Computed values

scandium yttrium nitride (Sc3YN) (space group Pm-3m) / DFT (LDA) / calculated bandgap: 0.00 eV
AlInNSb (space group Cm), under biaxial strain of +2% in the (010) plane / DFT (LDA) / electronic density of states near the Fermi level (within about 0.2 eV): 0.235 states/eV per atom
barium germanide (Ba3Ge2) (space group P43212) / PBE+D3(BJ) / E_f: -0.60 eV atom⁻¹
manganese cobalt nickel germanide (Mn2CoNiGe2) (space group P-6m2), under biaxial strain of -0.5% in the (0001) plane / PET-OMat-S (machine-learned potential) / cell volume per atom: 12.3 A^3/atom
ordered Ge0.5Si0.5O2 (space group Cmmm), +3% biaxial strain parallel to (001), zero out-of-plane strain / DFT-r2SCAN / calculated minimum direct energy gap: 3.193 eV
cadmium rhodium oxide (CdRh2O4) (space group Fd-3m) / DFT-r2SCAN / D_calc: 7.413 g/cm³ / mean NN distance: 2.075 Å / a: 8.815 Å / ⟨d⟩ from the Cd site to its 4 NNs: 2.186 Å; vs observed: a = 8.781 Å (spinel)
TlGeI3 (space group R3m), -0.8% uniaxial strain along [0001] / DFT-r2SCAN / avg. transverse strain εT: 0.090 %
elpasolite BiKRb2F6 / DFT-PBEsol / cell volume per atom: 21.3 A^3/atom; vs observed: volume = 20.56 Å³/atom (diffraction)
intermetallic TaW (space group Cmmm) / DFT-PBE (remark: without LO-TO splitting) / highest-frequency Γ mode without LO–TO splitting: 191 cm⁻¹
PtTiS2Se2 (space group C2/m) / PBE+D3(BJ) / ⟨d⟩ from the Ti site to its 6 NNs: 2.480 Å
orthorhombic SiSe2 (space group Ibam), +3% biaxial strain in the (100) plane / PET-OMat-S+D3(BJ) (machine-learned potential) / cell volume per atom: 28.2 A^3/atom; vs observed: unstrained SiSe2 (Ibam): volume = 28.28 Å³/atom (diffraction)
intermetallic LiAg2 (space group P-62m), uniaxial strain ∥ [1-100]: -3.6% / DFT (LDA) (remark: doubtful: the k-mesh, or the interpolation on it, may be too coarse) / electronic density of states near the Fermi level (within about 0.2 eV): 0.253 states/eV per atom